Computed values

## tetragonal MgLi2H4 (space group I4/mmm)
DD-RSH-CAM results
calculated smallest direct gap: 6.496 eV

## monoclinic Cd2MgBa3O6 (space group C2)
CAM-B3LYP results
volume: 18.8 Å³/atom

## trigonal Hf2KN3 (space group P-3m1)
DFT (PBEsol) results
elastic Debye temperature: 435.0 K

## CrMoPt8 (space group P4/m)
r2SCAN meta-GGA results
remark: without LO-TO splitting
highest zone-center phonon: 206 cm-1

## hexagonal cadmium oxide (space group P6_3mc)
TASK results
calculated band gap: 0.89 eV
experimental value: CdO (Fm-3m): optical gap 2.2 eV

## tetragonal Al6P5As (space group P-4m2), +1.6% uniaxial deformation along [001]
r2SCAN meta-GGA results
calculated smallest direct gap: 1.878 eV

## monoclinic In2Ir (space group C2/m), +1.5% (001) biaxial strain
MACE-MPA-0 (machine-learned potential) results
lowest optical phonon at the zone centre (negative if imaginary): 69.73 cm⁻¹

## Al5P4As (space group I-4m2), -2.4% uniaxial strain along [100]
ωB97X results
remark: doubtful: the k-mesh, or the interpolation on it, may be too coarse
calculated smallest direct gap: 7.724 eV

## trigonal HfCuN2 (space group P3m1)
DFT (PBEsol) results
remark: without LO-TO splitting
highest zone-center phonon: 650 cm-1

## trigonal zinc oxide (space group P3m1), -2.4% (0001) biaxial strain
PET-OMat-S (machine-learned potential) results
volume: 12.1 Å³/atom
experimental value: unstrained ZnO (P63mc): volume 11.90 Å³/atom (298 K, diffraction)

## rhombohedral SnCu2Sb (space group R-3m)
BEEF-vdW results
remark: without LO-TO splitting
highest zone-center phonon: 146 cm-1

## tetragonal TlAgS (space group P4/nmm)
r²SCAN+rVV10 results
hole mass (harmonic mean over directions): 0.663 m_e